Calculated properties

Crystal & Space group & System & Method & Remark & Result & lab value \\
\hline
niobium monotelluride & #187 & - & r²SCAN & without LO-TO splitting & highest optical phonon frequency at Γ 230 1/cm & - \\
NaInH4 & Cmcm & - & GGA-PBEsol & - & static dielectric constant κ 8.0 & - \\
ordered RuAs$_{1.5}$P$_{0.5}$ & #6 & - & GGA-PBEsol & - & cell volume per atom 16.0 Å³/atom & - \\
trigonal BaSi2 & P-3m1 & +5.4% shear strain between [0001] and [1-100] & LDA & - & density of states N(E) averaged over approximately E$_{F}$ ± 0.2 eV 0.375 states/eV per atom; mean magnitude of the group velocity on the Fermi surface 5.729 10⁵ m/s; E$_{strain}$ 12.02 meV atom⁻¹; shearing stress 2.952 GPa & - \\
Ag$_{2}$Li$_{2}$O$_{4}$Zr & #12 & - & GGA-PBEsol & - & average electron effective mass 0.44 m_0 & - \\
rock-salt ZrN & Fm-3m & - & MACE-MPA-0 (machine-learned potential) & without LO-TO splitting & highest optical phonon frequency at Γ 413 1/cm & - \\
CoLa$_{2}$RhSi$_{6}$ & #38 & - & r²SCAN & - & density of states N(E) averaged over approximately E$_{F}$ ± 0.4 eV 0.334 states/eV per atom; maximum phonon frequency at Γ (simulation cell) 382.8 1/cm; energy relative to the composition-weighted average of LaCoSi$_{3}$ and LaRhSi$_{3}$ in their I4mm forms -2.349 meV atom⁻¹ & - \\
Hf$_{2}$S$_{3}$Ti & #190 & - & HSE & - & ΔE$_{f}$ -1.65 eV atom⁻¹ & - \\
CdHgSe$_{4}$Zn$_{2}$ & #111 & under +4.5% shear between [110] and [001] & Stillinger-Weber (force field) & without LO-TO splitting & highest optical phonon frequency at Γ 313 1/cm & - \\
cobalt sulfarsenide & #31 & - & r²SCAN & - & min. optical phonon freq. at Γ (imag. as negative) 161.6 1/cm & - \\
BBaFO$_{3}$Zn & #174 & +2% biaxial strain parallel to (11$\bar{2}$0) & GGA-PBEsol & - & E$_{strain}$ 4.373 meV atom⁻¹; average in-plane stress (tensile positive) 2.526 GPa & - \\
AcCsTe$_{2}$ & #194 & - & MVS & - & orientationally averaged effective hole mass (harmonic average) 0.803 m_0 & - \\
wurtzite gallium arsenide & #186 & - & r²SCAN & - & min. optical phonon freq. at Γ (imag. as negative) 60.83 1/cm; lattice thermal conductivity at room temperature, averaged over x, y and z 38.67 W m⁻¹ K⁻¹; in-plane (⊥ c) lattice thermal conductivity at room temperature 39.12 W m⁻¹ K⁻¹; lattice thermal conductivity in the c direction at room temperature 37.77 W m⁻¹ K⁻¹; mean phonon thermal conductivity κ$_{ph}$ at room temperature, excluding phonon-isotope scattering 39.58 W m⁻¹ K⁻¹ & GaAs (F-43m): thermal conductivity = 46 W/(m K) (typical value), thermal conductivity = 0.46 W/(cm K) (high resistivity), thermal conductivity = 45 W/(m K) (300 K) \\
Mo$_{4}$S$_{3}$SeTe$_{4}$ & #156 & -0.8% biaxial strain parallel to (0001) & r2SCAN+rVV10 & - & strain along the (0001) plane normal 0.378 % & - \\
orthorhombic chromium monoboride & - & - & LDA & - & cell volume per atom 7.9 Å³/atom & volume = 8.50 Å³/atom (diffraction) \\
MgZn2SSe2 & I-4m2 & - & HSE & - & cell parameter a 4.012 Å; lattice constant c 17.16 Å; theoretical density 4.151 g/cm^3; average nearest-neighbour interatomic distance 2.438 Å & - \\
GaGeIr & #216 & - & SevenNet-l3i5 (machine-learned potential) & - & polycrystalline shear modulus in the Voigt-Reuss-Hill approximation 8.52 GPa; VRH-averaged elastic modulus E 25.07 GPa; single-crystal elastic constant C11 149.8 GPa; single-crystal elastic constant C12 143.1 GPa; single-crystal elastic constant C44 15.60 GPa; isotropic Poisson ratio (VRH) 0.471 & - \\
Br$_{6}$RbV & #12 & at the lattice parameters of CsVBr$_{6}$ & DD-r2SCANH & - & calculated E$_{g}$^dir 1.456 eV & - \\
T′-La2CuO4 & I4/mmm & +1% biaxial strain in the (110) plane & GGA-PBEsol & without LO-TO splitting & highest optical phonon frequency at Γ 478 1/cm & unstrained La2CuO4 (Cmce): highest zone-centre phonon = 684 cm⁻¹ (10 K, infrared reflectance with Kramers-Kronig analysis) \\
Al$_{2}$GeSe & #122 & +3% biaxial strain parallel to (001) & GGA-PBEsol & doubtful & average high-frequency dielectric constant 11.37; direction-averaged n(0) 3.372 & - \\
LiNbO3-type MgTiO3 & R3c & - & SCAN0 & - & calculated band gap 6.19 eV & MgTiO3 (geikielite, R-3): band gap = 3.7 eV \\
Rb3Li2I5 & Immm & - & r2SCAN+D3(BJ)-ATM & - & average electron effective mass 0.31 m_0 & - \\
BCd & #166 & at the lattice parameters of MgB & GGA-PBEsol & - & room-temperature resistivity 6.5 micro-ohm cm & - \\
CNV$_{2}$ & #156 & - & PET-MAD-S 1.6 (machine-learned potential) & - & single-crystal elastic constant C44 171.8 GPa; isotropic Poisson ratio (VRH) 0.274; longitudinal wave velocity of the polycrystalline aggregate 8.650 km/s; isotropic aggregate V$_{S}$ 4.829 km/s; Θ$_{D}$ (elastic) 775.8 K & - \\